DFT results

- Cd2OS [Cm, No. 8]: r²SCAN (remark: signs depend on the cell's orientation) piezoelectric charge constant (d11) 11.8 pC/N, piezoelectric charge constant (d12) -4.3 pC/N, piezoelectric charge constant (d13) -10.2 pC/N, piezoelectric charge constant (d15) 6.3 pC/N, piezoelectric charge constant (d24) -28.4 pC/N, piezoelectric charge constant (d26) -8.4 pC/N
- delta-Y2S3 [P2_1/m, No. 11]: r²SCAN electron Fröhlich coupling constant 1.68, stabilisation energy of the electron polaron 67 meV, electron polaron effective mass 0.96 mₑ, Frohlich coupling strength for holes 1.94, hole-polaron binding energy Eb 77 meV, h⁺ polaron eff. mass 1.4 mₑ
- chalcopyrite NaPN2, at 300 K: r²SCAN lattice thermal conductivity along the a axis 18 W/m-K, lattice thermal conductivity κl in the b direction 18 W/m-K, lattice thermal conductivity along the c axis 17 W/m-K
- LaSc(BO3)2 [R-3], electrons: r2SCAN with spin–orbit coupling (remark: The electrons are so heavy that they may hop rather than move in bands, which the calculation assumes) Seebeck coefficient (1e+18 cm⁻³ doping, 600 K) -885 μV/K, Seebeck coefficient (1e+19 cm⁻³ doping, 600 K) -687 μV/K, Seebeck coefficient (1e+20 cm⁻³ doping, 600 K) -488 μV/K, Seebeck coefficient (1e+21 cm⁻³ doping, 600 K) -290 μV/K
- Ba5(BO3)3Br [C222_1, No. 20]: r²SCAN static εr 12
- Ba(PF6)2 [P-4m2, No. 115]: r2SCAN+rVV10 (remark: has imaginary modes) most negative vibrational frequency of the lattice -27 cm^-1, phonon cutoff frequency 952 cm^-1, highest zone-centre LO frequency 952 cm^-1
- PrEr3S6 [P2_1/m, No. 11], at 600 K: r²SCAN median phonon mean free path for heat conduction 18 nm, median velocity of the phonons responsible for heat conduction 2.2 km/s, median lifetime of heat-carrying phonons 8.5 ps
- SiTe [Cmc21]: r2SCAN+rVV10 first moment of the normalized silicon partial phonon density of states 320 cm^-1, first moment of the normalized tellurium partial phonon density of states 97 cm^-1
- ZnP4 [P41212], electrons: r2SCAN with spin–orbit coupling (remark: The undoped crystal's own electrons and holes change the coefficient by 10 μV/K or more up to 10¹⁸ per cm³ at 900 K, and the second set's often at heavier doping and lower temperature too. Those values hang on the gap, and on giving electrons and holes the same relaxation time. r2SCAN usually makes a gap too narrow. HSE06 gives these bands a gap of 1.55 eV) Seebeck coefficient (1e+18 cm⁻³ doping, 300 K) -617 μV/K, Seebeck coefficient (1e+19 cm⁻³ doping, 300 K) -419 μV/K, Seebeck coefficient (1e+20 cm⁻³ doping, 300 K) -229 μV/K, Seebeck coefficient (1e+21 cm⁻³ doping, 300 K) -82 μV/K
- PdPtF6 [R-3, No. 148]: HSE ε∞ 3.28, refraction index 1.81, optical anisotropy Δn 0.069, sub-bandgap reflectance 0.083, αe 10.8 Å³ per formula unit
- Gd2Zr2O7 [C2/m, No. 12], at 300 K: r²SCAN κL along a in a single 100 nm grain 3.9 W/m-K, intragranular κ_lat along the b axis (grain size 100 nm) 3.2 W/m-K, phonon thermal conductivity in the c direction inside one 100 nm grain 3.2 W/m-K
- stannite Ag2CdSnSe4, electrons in the conduction band: r2SCAN with spin–orbit coupling (remark: The undoped crystal's own electrons and holes change the coefficient by 10 μV/K or more up to 10¹⁸ per cm³ at 600 K and up to 10¹⁹ at 900 K, and the second set's often at heavier doping and lower temperature too. Those values hang on the gap, and on giving electrons and holes the same relaxation time. r2SCAN usually makes a gap too narrow. HSE06 gives these bands a gap of 0.65 eV) Seebeck coefficient (1e+18 cm⁻³ doping, 600 K) -122 μV/K, Seebeck coefficient (1e+19 cm⁻³ doping, 600 K) -100 μV/K
- Zn2SnSe4 [I-4, No. 82]: r2SCAN+rVV10 Zn root mean square displacement (1D RMSD) at 0 K 0.049 Å, Sn root mean square displacement (1D RMSD) at 0 K 0.038 Å, Se root mean square displacement (1D RMSD) at 0 K 0.044 Å
- ScGeF7 [P2_1/m, No. 11]: r²SCAN (remark: has imaginary modes; without LO-TO splitting) highest Γ-point phonon frequency 697 cm^-1
- Ba6PdSe5 [C2/m, No. 12]: r2SCAN+rVV10 averaged Ba self-IFC 64 N/m, averaged Pd self-IFC 28 N/m, averaged Se self-IFC 59 N/m
- Sb2OSe2 [C2/m, No. 12]: r2SCAN+rVV10 formation energy -0.7 eV per atom
- MnGa2TeO8 [Cmmm, No. 65]: r2SCAN+U and HSE06 band center of the strongest IR absorption 451 cm^-1, absolute infrared intensity of the most intense band 3907 km/mol, total intensity of the IR-active modes 11110 km/mol, frequency of the highest polar LO mode 825 cm^-1
- Ag2HgSnSe2S2 [C2, No. 5]: r2SCAN+rVV10 cell volume per atom 26 Å3/atom
- Cu2Cr3HfSe8 [R-3m]: r²SCAN Cu root mean square displacement (1D RMSD) at 298 K 0.104 Å, Cr root mean square displacement (1D RMSD) at 298 K 0.086 Å, Hf root mean square displacement (1D RMSD) at 298 K 0.104 Å, Se root mean square displacement (1D RMSD) at 298 K 0.088 Å
- Al2BiP [I-42d, No. 122]: r²SCAN (remark: signs depend on the cell's orientation) d14 (SHG) -35.4 pm/V
- Rb2Pt(CN)4 [Imma, No. 74]: r²SCAN averaged Rb self-IFC 27 N/m, averaged Pt self-IFC 430 N/m, averaged C self-IFC 740 N/m, averaged N self-IFC 620 N/m
- Cs3AuGe4 [Pmmn, No. 59], at 300 K: r²SCAN third-order anharmonic force in classically sampled thermal configurations as a percent of the harmonic force 23, four-phonon percentage of the total scattering rate of heat-carrying phonons 17, off-diagonal contribution to lattice thermal conductivity in percent 19
- Sr2BiVO6 [Cmc21]: r²SCAN first moment of the normalized strontium partial phonon density of states 136 cm^-1, first moment of the normalized bismuth partial phonon density of states 113 cm^-1, first moment of the normalized vanadium partial phonon density of states 419 cm^-1, first moment of the normalized oxygen partial phonon density of states 396 cm^-1
- wurtzite GaP [P63mc]: r2SCAN with spin–orbit coupling intrinsic σ/τ at 900 K 0.00040 ×10¹⁸ per Ω m s
- Ba3UVS6 [R-3c], at 300 K: r2SCAN+rVV10 lattice thermal conductivity along the a axis 1.7 W/m-K, lattice thermal conductivity κl in the b direction 1.7 W/m-K, lattice thermal conductivity along the c axis 2.4 W/m-K
- rhabdophane-type SmPO4 [P6_422, No. 181], at 300 K: r²SCAN lattice thermal conductivity along the a axis 3.5 W/m-K, lattice thermal conductivity κl in the b direction 3.5 W/m-K, lattice thermal conductivity along the c axis 6.1 W/m-K; vs experiment: SmPO4 (P21/c): thermal conductivity = 2.87 W/(m K) (polycrystal, 298 K, from thermal diffusivity), thermal conductivity = 3.9 W/(m K) (polycrystal, 323 K)
- ScSbSe3 [R3m, No. 160], at 600 K: r2SCAN+rVV10 median speed of heat-carrying phonons along the highest-κ direction 1.6 km/s, median phonon scattering time for heat-carrying modes in the direction of best heat conduction 6.2 ps
- Al(IO3)3 [P63]: r²SCAN Al root mean square displacement (1D RMSD) at 298 K 0.084 Å, I root mean square displacement (1D RMSD) at 298 K 0.086 Å, O root mean square displacement (1D RMSD) at 298 K 0.109 Å
- Ni2WSe4 [I-42m, No. 121], at 600 K: r2SCAN+rVV10 κL along a in a single 100 nm grain 1.8 W/m-K, intragranular κ_lat along the b axis (grain size 100 nm) 1.8 W/m-K, phonon thermal conductivity in the c direction inside one 100 nm grain 0.34 W/m-K
- BiSbS3 [Pnma, No. 62], electrons in the conduction band: r2SCAN with spin–orbit coupling (remark: The undoped crystal's own electrons and holes change the coefficient by 10 μV/K or more up to 10¹⁸ per cm³ at 900 K, and the second set's often at heavier doping and lower temperature too. Those values hang on the gap, and on giving electrons and holes the same relaxation time. r2SCAN usually makes a gap too narrow. HSE06 gives these bands a gap of 1.39 eV) Seebeck coefficient (1e+18 cm⁻³ doping, 600 K) -567 μV/K, Seebeck coefficient (1e+19 cm⁻³ doping, 600 K) -370 μV/K, Seebeck coefficient (1e+20 cm⁻³ doping, 600 K) -180 μV/K, Seebeck coefficient (1e+21 cm⁻³ doping, 600 K) -31 μV/K
- Ag2HgSnTe3S [Cm, No. 8]: r2SCAN+rVV10 first moment of the normalized silver partial phonon density of states 76 cm^-1, first moment of the normalized mercury partial phonon density of states 55 cm^-1, first moment of the normalized tin partial phonon density of states 129 cm^-1, first moment of the normalized tellurium partial phonon density of states 106 cm^-1, first moment of the normalized sulfur partial phonon density of states 233 cm^-1
- MnAlCrO4 spinel [Imma, No. 74]: HSE ε∞ 3.85, refraction index 1.96, optical anisotropy Δn 0.073, sub-bandgap reflectance 0.106, αe 8.39 Å³ per formula unit